DFT (r2SCAN) gives alpha-B₂BaO₄ an average volume per atom of 14 Å3/atom. Experiment gives it a volume of 14.01 Å³/atom (298 K, diffraction).
r2SCAN+SOC predicts that BaMg₅Si₃ (Cmcm) (remark: The undoped crystal's own electrons and holes change the coefficient by 10 μV/K or more up to 10¹⁹ per cm³ at 300 K, up to 10²⁰ at 600 K and up to 10²⁰ at 900 K, and the second set's often at heavier doping and lower temperature too. Those values, of which some even have their sign reversed, hang on the overlap, and on giving electrons and holes the same relaxation time. r2SCAN can close a real gap. HSE06 gives these bands a gap of 0.07 eV) has a Seebeck tensor component Scc at room temperature without doping of -55 uV/K, a Seebeck tensor component Scc at 600 K without doping of -36 uV/K and a Seebeck tensor component Scc at 900 K without doping of -16 uV/K.
HSE06+SOC gives holes in Sb2OSe2 (C2/m) a thermopower at 900 K for a doping level of 1e+18 cm⁻³ of 719 uV/K, a thermopower at 900 K for a doping level of 1e+19 cm⁻³ of 585 uV/K, a thermopower at 900 K for a doping level of 1e+20 cm⁻³ of 388 uV/K and a thermopower at 900 K for a doping level of 1e+21 cm⁻³ of 192 uV/K.
r2SCAN+rVV10 and r2SCAN gives InRb₃S₃ (C2/m) a wavenumber ν̃ of the most intense IR line of 331 cm-1, an integrated molar absorption coefficient of the strongest IR band of 269 km/mol, a sum of infrared (IR) band intensities of 1323 km/mol and a highest LO frequency of the IR-active modes of 359 cm-1.